First-principles data

When KVCl6 (#216) (+2% [111] uniaxial strain) is calculated with HSE06, the calculated band gap is 2.00 eV. We ran AM05 on CV2 (#164) (biaxially strained by +1% in the (11-20) plane) and found that its calculated band gap is 0.00 eV. In the lab, unstrained VC0.5 (alloy, orthorhombic, Pbcn) shows a band gap of 0 eV (a metal, no gap). When InYS2 (P2) (on the lattice of InBiS2) is calculated with HSE06, the calculated band gap is 0.00 eV. When MnCo7 (#225) (under an applied pressure of 3 GPa) is calculated with PBEsol+DMFT, the calculated band gap is 0.00 eV. We ran DSH on Mg2GaVO6 (#146) (fixed Mg2InVO6 cell) and found that its calculated band gap is 4.51 eV. When Pd8Li (I4/mmm) (on the lattice of Pd8Cu) is calculated with HSE03, the calculated band gap is 0.00 eV. When Cr4Ga (#87) is calculated with HSEsol+SOC, the calculated band gap is 0.00 eV. When D022 NbAl3 ((110) in-plane biaxial strain of +2%, no out-of-plane cell relaxation) is calculated with HSE06, the calculated band gap is 0.00 eV. As measured, unstrained NbAl3 (phase not stated) has a band gap of 0 eV (metallic, no gap). We ran r2SCAN50 on Ba4Zn2PNAs2 (#6) (biaxially strained by -1.5% in the (001) plane) (remark: doubtful: the step to a band edge, which was taken from another method's bands, may not hold here) and found that its calculated band gap is 3.20 eV. When Sr4Au4AsPBi2 (#156) (fixed Sr4Ag4AsPBi2 cell) is calculated with r2SCAN, the calculated band gap is 0.00 eV. When HfCdMg2 (#123) is calculated with HSE12+SOC, the calculated band gap is 0.00 eV. We ran r2SCAN on Cr2OTeI2 (#59) (under an applied pressure of 1 GPa) and found that its calculated band gap is 0.00 eV. We ran SG4 on Li3SeH (#221) and found that its calculated band gap is 3.42 eV. We ran LMBJ on Cs2S5 (#12) and found that its calculated band gap is 1.93 eV. When In2Sn7 (P-31m) (-0.5% biaxial strain in the (0001) plane) is calculated with r2SCAN, the calculated band gap is 0.00 eV. We ran WC on K6AsBi (#187) (biaxially strained by +1% in the (10-10) plane) (remark: doubtful: the gap is so narrow that the bands may be crossed or inverted) and found that its calculated band gap is 0.08 eV. We ran WC on K3MoS4 (#217) and found that its calculated band gap is 0.00 eV. We ran mBEEF on Ba2RuPbS6 (#123) (under an applied pressure of 2 GPa) and found that its calculated band gap is 0.00 eV. When Ba3Zn2Sn4 (C2/m) (+2% biaxial strain in the (001) plane, other dimensions held) is calculated with PBEsol, the calculated band gap is 0.00 eV. When VMo3 (#225) (under an applied pressure of 5 GPa) is calculated with PBEsol, the calculated band gap is 0.00 eV. We ran mBJ on MgSc2O4 (Cmce) and found that its calculated band gap is 4.76 eV. When Fe3N2 (#167) (120° magnetic order) is calculated with r2SCAN, the calculated band gap is 0.00 eV. We ran HSE06 on Sc2In3Ga2N7 (I4mm) and found that its calculated band gap is 1.17 eV. When Mn3Sn (#225) is calculated with PBEsol (remark: not the ground state), the calculated band gap is 0.00 eV. In experiments on Mn3Sn (P63/mmc), the band gap is 0 eV (a metal, no gap). When Ga2TeSe (#187) (ordered, space group P-6m2, 33% unlike pairs) is calculated with evGW@r2SCAN, the calculated band gap is 1.47 eV. In the lab, GaTe0.5Se0.5 (alloy, monoclinic, C2/m) shows a band gap of 1.8 eV (nanostructure, photoluminescence). When PbZrO3 (#148) (+1.5% [0001] uniaxial strain) is calculated with N12-SX, the calculated band gap is 4.05 eV. When C10H12Br2CuN4O2 (#2) (under an applied pressure of 2 GPa) is calculated with rVV10, the calculated band gap is 0.38 eV. We ran ωB97X on IrAuS4 (#10) and found that its calculated band gap is 5.53 eV. When Ga2BPAs2 (#44) is calculated with r2SCAN+D3(BJ), the calculated band gap is 0.60 eV. When CrTi2HfN4 (#65) (+1% [010] uniaxial strain) is calculated with WC, the calculated band gap is 0.00 eV. When Ti6Ga2Se (#225) is calculated with r2SCAN, the calculated band gap is 0.21 eV. When orthorhombic PbO (uniaxially strained by +1.6% along [001], zero transverse strain) is calculated with GLLB-SC, the calculated band gap is 4.00 eV. Measurements on unstrained PbO (orthorhombic beta, Pbcm) find a band gap of 2.5 eV.